Computed values

Q: What does r2SCAN meta-GGA give for CuY₃O₅ in P-1?
A: The calculated E_gap is 2.00 eV.

Q: What does r²SCAN+DMFT at 600 K with a fixed double counting give for VSi₃C₄ in P-43m (double counting: fixed, bands: r2scan, kelvin: 600)?
A: The magnetic-ion contribution to the states at the poorer edge of the DMFT gap (0 if there is no gap or a wide band sets it) is 0.00 %.

Task: estimate the r²SCAN+U result for VMn₂O₆ in P4₂/mnm.
Answer: maximum atomic magnetic moment μ_max 2.72 μB, magnetisation μ0M 0.95 T and energy of the lowest non-ferromagnetic order relative to the ferromagnetic state 16 meV per magnetic atom

Task: estimate the DFT (PBEsol) result for SnTi₅Te₃ in Cm.
Answer: volumetric mass density 6.63 g/cm³, energy above the convex hull of competing phases 85 meV/atom and density of states at the Fermi energy 0.93 per eV per atom

Q: What does r2SCAN meta-GGA give for BaRaSiO₄ in Pnma?
A: The modulus of rigidity (G) is 39 GPa and the elastic modulus is 100 GPa.

Q: What does G0W0 from r²SCAN, before the exciton give for BeMg₄Si₅F₃₀ in P1?
A: The calculated Eg (G0W0, no excitonic correction) is 13.33 eV.

Q: What does r2SCAN meta-GGA give for CuGe₂O₅ in P2₁/m?
A: The E_f is -1.53 eV/atom.

Task: estimate the r²SCAN+rVV10 result for Ga2Ge3Bi5 in Pm.
Answer: average volume per atom 28.8 Å³ per atom

Q: What does r²SCAN+U give for Mo₂Ac₂O₇ in I4₁/a?
A: The modulus of rigidity (G) is 74 GPa and the elastic modulus is 194 GPa.

Q: What does r2SCAN meta-GGA give for HfMgAg₂O₄ in C2/m?
A: The average volume per atom is 13.5 Å³ per atom.

Q: What does r2SCAN meta-GGA give for TiGaBa₃N₄ in C2/c?
A: The average volume per atom is 20.2 Å³ per atom.

Q: What does PET-MAD, harmonic, on a structure that the potential relaxed and DFT didn't give for Ga₂Ge₇ in R-3m?
A: The lowest Γ-point optical phonon frequency from a machine-learned potential (negative if imaginary) is 27 cm^-1, the highest Γ-point phonon frequency without LO-TO splitting (machine-learning potential) is 288 cm^-1, the MLIP-predicted frequency of the softest cell-doubling mode (negative for an unstable mode) is 14 cm^-1, the frequency of the most unstable phonon mode with a machine-learned interatomic potential (negative, or 0 if all modes are stable) is 0 cm^-1, the highest phonon wavenumber calculated with a machine-learning force field is 288 cm^-1 and the mean phonon frequency ⟨ω⟩ (MLIP) is 175 cm^-1.

Q: What does r²SCAN+U give for Co₂GeO₅ in C2/c?
A: The average volume per atom is 8.8 Å³ per atom.

Task: estimate the r²SCAN+rVV10 result for VPtSbS₆ in P2₁/m (remark: the magnetic order is undecided).
Answer: net magnetic moment μ 0.13 Bohr magnetons per atom

Q: What does r²SCAN+U give for V₃SeF₇ in C2/c (remark: not an altermagnet)?
A: The spin polarisation of the current along its most favourable direction is 0.00 %, the max. AM spin splitting is 0.00 eV and the average altermagnetic spin splitting is 0.000 eV.

Q: What does r²SCAN+rVV10 give for BiAgSr(101) in Pnma?
A: The work function Φ is 3.79 eV.

Task: estimate the DFT (PBEsol) result for CrV₂Zr₃As₃(112) in I4/mmm.
Answer: γ_surf 1.71 J m⁻²

Task: estimate the r2SCAN meta-GGA result for MnY₂BaHPO₂F₂ in R3m.
Answer: modulus of rigidity (G) 37 GPa and elastic modulus 97 GPa

Q: What does r²SCAN+rVV10 give for In₂SiTe₅ in P2₁/c?
A: The net magnetic moment μ is 0.00 Bohr magnetons per atom.

Task: estimate the HSE06 hybrid DFT result for CdTe2 in Pa-3.
Answer: calculated smallest direct gap 1.30 eV and calculated band gap with SOC 0.98 eV
When CdTe2 (Pa-3) is measured, the band gap is 1.08 eV (film, indirect gap).

Q: What does r²SCAN+rVV10 give for orthorhombic I?
A: The average volume per atom is 41.0 Å³ per atom.
As measured, I (Cmce) has a volume of 42.63 Å³/atom (diffraction).

Q: What does r2SCAN meta-GGA give for V₂CuS₄ in Cm?
A: The volumetric mass density is 3.96 g/cm³, the energy above the convex hull of competing phases is 86 meV/atom, the cohesive energy is 4.51 eV/atom and the density of states at the Fermi energy is 0.21 per eV per atom.
As measured, V2CuS4 (spinel, Fd-3m) has a density of 4.12 g/cm³ (X-ray density).

Task: estimate the r²SCAN+rVV10 result for MoNbAlO₇ in P2₁/m.
Answer: net magnetic moment μ 0.00 Bohr magnetons per atom

Task: estimate the r²SCAN+rVV10 result for CPN₃ in P2₁.
Answer: calculated smallest direct gap 4.62 eV